Ba2TiSnS6 (Fm-3m) / PBEsol / volume 23.2 Å³ per atom
AgInSeTe (R3m) / PBEsol / volume 30.0 Å³ per atom
InAlGa2P4 (Pmm2) / GFN1-xTB (tight binding) / volume 22.9 Å³ per atom
Mg₂NiAu (Fm3̄m) / LDA / volume 14.9 Å³ per atom
digallium trisulfide (Imm2), -0.5% (001) biaxial strain / r2SCAN / volume 21.7 Å³ per atom; vs experimental value: unstrained Ga2S3 (Cc): volume = 21.34 Å³/atom (294 K, diffraction)
GaGe₂SbSe₅ (P3m1) / optB88-vdW / volume 25.9 Å³ per atom
MoRu5 (P-62m) / HSE06 / volume 13.5 Å³ per atom
TeAsBr (P3m1) / LDA / volume 26.8 Å³ per atom
VMo₄ (R3̄m) / r2SCAN / volume 15.1 Å³ per atom
W₆AlGe (Pm3̄) / HSE06 / volume 15.2 Å³ per atom
ordered AlTe₀.₅Se₀.₅ (C2) / r2SCAN / volume 22.7 Å³ per atom
La₂Pd₂PBiO₂ (P4mm) / HSE06 / volume 19.6 Å³ per atom
NbW3Si8 (Pmmm) / PBEsol / volume 13.6 Å³ per atom
HgZnTe2 (I-42d), at 3 GPa / HISS / volume 29.7 Å³ per atom
CsAuHgTe₂ (Cmme) / r2SCAN / volume 38.0 Å³ per atom
In2AlAsSb2 (I-4m2), +1.5% biaxial strain in the (001) plane / r2SCAN / volume 31.4 Å³ per atom
Sr₂Au (Pnnm), -1.2% (010) biaxial strain / r2SCAN / volume 41.0 Å³ per atom
Al₄PAs₂Sb (Pmm2) / PET-OMAD-S (machine-learned potential) / volume 23.6 Å³ per atom
HfGeO4 (I41/a) / HISS / volume 10.2 Å³ per atom; vs experimental value: volume = 10.34 Å³/atom (diffraction)
B2 IrAl, +0.75% (110) biaxial strain / r2SCAN+rVV10 / volume 13.5 Å³ per atom
Ga₄NAs₂Sb (I4̄2m), external pressure of 1.5 GPa / LDA / volume 19.7 Å³ per atom
YLuAl₂ (P4/mmm) / PBEsol / volume 21.8 Å³ per atom
YScIn₂N₄ (Pmm2) / r2SCAN / volume 12.9 Å³ per atom
2H-tungsten(IV) selenide / r2SCAN+D3(BJ) / volume 20.5 Å³ per atom; vs experimental value: volume = 20.15 Å³/atom (diffraction)